Computed values

rocksalt CsBr (#225) (-4.5% biaxial strain in the (001) plane) was studied in HSE06, where its calculated energy band gap equals 5.55 eV. As measured, unstrained CsBr (Pm-3m) has a band gap of 7.3 eV.
FeNi3B2 (Fmm2) was studied in PET-OMat-S (machine-learned potential), where its arithmetic mean of the Voigt and Reuss shear moduli equals 97.33 GPa and its E_VRH equals 257.9 GPa.
rhombohedral In4AlP5 (#160) (+2.4% biaxial strain in the (10-10) plane) was studied in PBEsol, where its m_e* equals 0.05 m_0.
cubic CoFe (#221) was studied in PBEsol (remark: doubtful: the cells may differ in a second way, such as a distortion that only some of them made, so their differences needn't come from the stated change), where its theoretical density equals 8.722 g cm⁻³ and its ⟨d_NN⟩ equals 2.421 Å. In the lab, it shows a density of 8.2 g/cm³ (wairauite).
CsCl-type ZrCo was studied in LDA (remark: doubtful), where its volume equals 14.9 Å3/atom. In experiments on it, the volume is 16.29 Å³/atom (diffraction).
Within r²SCAN, MoFeCo2P2 (P-62m) (+3% uniaxial strain along [0001]) is found to have a total magnetic moment per atom of 0.56 μ_B/atom.
triclinic LiMnO2 (#2) was studied in MACE-MPA-0+D3(BJ) (machine-learned potential), where its volume equals 9.6 Å3/atom. In the lab, LiMnO2 (Pmmn) shows a volume of 9.26 Å³/atom (diffraction).
orthorhombic YNiCu (#74) was studied in PBE, where its electronic DOS in a window of about ±0.2 eV centered on the Fermi energy equals 0.698 states/eV per atom.